HfNbC2 (P4/mmm), face: (2 1 0) | DFT-r2SCAN | surface energy of the most stable (210) termination: 2.28 J/m2
Li3Rh3Pd2In2 (R-3m), (11-20) surface | RPBE (remark: on (11−20), C next to Rh, O to Li, Pd and Rh) | RPBE energy of CO2 fragments coadsorbed on neighboring sites: -0.78 eV
CsAlGeO4 (Pna21), (100) face | DFT-r2SCAN | E_surf: 0.57 J/m2
Gd7AlTaV7O32 (Fmm2) | DFT-HSE06 | calculated E_gap: 3.95 eV
CaSc4In2S8 (C2/m) | r2SCAN+rVV10 | average volume per atom: 22.9 Å3/atom
ZnSn3O7 (Cc) | DFT-r2SCAN | theoretical density: 6.88 g/cc | cohesive energy (E_coh): 4.60 eV per atom
indium (In) (P-6m2) | r2SCAN+rVV10 | calculated E_gap: 0.00 eV; vs experimental value: In (I4/mmm): band gap 0 eV (a metal, no gap)
Cu6GaGe (R-3m), (01-18) face | DFT-r2SCAN | work function Φ: 4.79 eV